First-principles data

Crystal & Space group & System & Functional & Result & expt. \\
\hline
FrCu3S2 (francium copper sulfide) & P-3m1 & - & BLYP+D4+SOC & ΔH_f -0.52 eV/atom & - \\
ScAgO2 & P63/mmc & at 4 GPa & HSE06 & theoretical energy gap 3.56 eV & ScAgO2 (R-3m) at ambient pressure: optical gap = 3.8 eV (powder, diffuse reflectance) \\
VTa2B2 (vanadium tantalum boride) & P4/mbm & - & PET-OMAD-S (machine-learned potential) & minimum optical phonon frequency ω_min at the Γ point (imaginary modes negative) 120.5 cm-1 & - \\
AuBeAs (gold beryllium arsenide) & P6_3mc & - & AM05 & density of states within about 0.2 eV of the Fermi energy 0.083 states/eV per atom & - \\